Calculated properties

Task: estimate the r2SCAN meta-GGA result for Nb₃Ir₂NiZnAl₂ [Amm2].
Answer: intrinsic resistivity at 300 K 120 micro-ohm cm

Q: What does DFT (PBEsol) give for iridium [R3̄m]?
A: The intrinsic resistivity at 300 K is 9 micro-ohm cm.
As measured, Ir (fcc, Fm-3m) has a resistivity of 4.7 μΩ cm (298 K).

Q: What does r2SCAN meta-GGA give for niobium monoxide [Pm3̄m] (uniaxial [111] strain of -0.5%)?
A: The intrinsic resistivity at 300 K is 18 micro-ohm cm.
Experimentally, unstrained NbO (Pm-3m) has a resistivity of 21 μΩ cm (295 K).

Q: What does r2SCAN meta-GGA give for Ta2Nb3TiC6 [P3m1]?
A: The intrinsic resistivity at 300 K is 26 micro-ohm cm.

Q: What does DFT (PBEsol) give for AgAu [P4/nmm] (using the AgIn cell parameters)?
A: The intrinsic resistivity at 300 K is 13 micro-ohm cm.

Q: What does DFT (PBEsol) give for Sr2Pt2Al [Immm]?
A: The intrinsic resistivity at 300 K is 20 micro-ohm cm.

Q: What does DFT (PBEsol) give for Pt₂CuZn [Fm3̄m]?
A: The intrinsic resistivity at 300 K is 2 micro-ohm cm.

Task: estimate the DFT (PBEsol) result for NbZn [P21/m] (on the lattice of MoZn).
Answer: intrinsic resistivity at 300 K 21 micro-ohm cm

Task: estimate the r2SCAN meta-GGA result for CuSnSb [Pmn2₁].
Answer: intrinsic resistivity at 300 K 19 micro-ohm cm

Task: estimate the DFT (PBEsol) result for AuAg₂Zn [I4̄m2] (using the AuCu₂Zn cell parameters).
Answer: intrinsic resistivity at 300 K 3 micro-ohm cm

Task: estimate the r2SCAN meta-GGA result for HfNb2AlC4 [Pmmm].
Answer: intrinsic resistivity at 300 K 31 micro-ohm cm

Task: estimate the DFT (PBEsol) result for SrMgCu₂Ge₂ [P3̄m1] (using the SrMgZn₂Ge₂ cell parameters).
Answer: intrinsic resistivity at 300 K 25 micro-ohm cm